With r²SCAN+rVV10, we obtain for Cs₄Cd₂GeSiTe₈ [#29] a volume of 39.5 Å³ per atom. With r²SCAN, we obtain for CoNiP₆ [#12] a formation energy of -0.41 eV per atom. Calculations on the (11-22) surface of VFe2Al3 [P-3m1] with r²SCAN yield a work function of 4.32 eV. With PBE0, we obtain for SrBrF₃ [#187] a volume of 20.1 Å³ per atom. Calculations on a (001)-oriented surface of Tl₂MgNiAl₁₀F₃₆ [#2] with r²SCAN (remark: may be polar) yield a surface energy of 1.41 J/m². As measured, InN (P63mc) has a thermal conductivity of 120 W/(m K) (295 K) and a thermal conductivity of 1.2 W/(cm K). Calculations on wurtzite indium(III) nitride [#186] (temperature: 300, grain: 20) with r²SCAN+rVV10 (remark: without scattering by electrons) yield a lattice thermal conductivity in its best direction at 300 K by the Boltzmann equation in r2SCAN of 126.51 W/(m K), a mean lattice thermal conductivity with one isotope of each element at 300 K by the Boltzmann equation in r2SCAN of 119.11 W/(m K), a lattice thermal conductivity along a at 300 K by the Boltzmann equation in r2SCAN of 113.36 W/(m K), a lattice thermal conductivity along b at 300 K by the Boltzmann equation in r2SCAN of 113.36 W/(m K) and a lattice thermal conductivity along c at 300 K by the Boltzmann equation in r2SCAN of 126.51 W/(m K). With r²SCAN+U with the gap of HSE06, with independent particles, we obtain for Na4WO5 [P-1] a film's extinction coefficient k at 193 nm of 1.38 and a film's refractive index n at 193 nm of 1.94. Calculations on Se2S [P21/c] (temperature: 900, bands: hse06, carriers: electrons, doping: 19) with AMSET without the carriers' screening of phonons (r²SCAN's bands fitted to HSE06's, with spin-orbit coupling) yield a mobility of electrons at 900 K by AMSET of 6 cm²/(V s), a mobility of electrons at 900 K by AMSET along the second-best axis of 3 cm²/(V s), a share of polar phonons in the pure crystal's scattering of electrons at 900 K of 66 %, a rate at which polar phonons scatter electrons in the pure crystal at 900 K of 172.0 per ps, a mobility with 10¹⁹ electrons per cm³ at 900 K by AMSET of 5 cm²/(V s) and a conductivity with 10¹⁹ electrons per cm³ at 900 K by AMSET of 8 S/cm.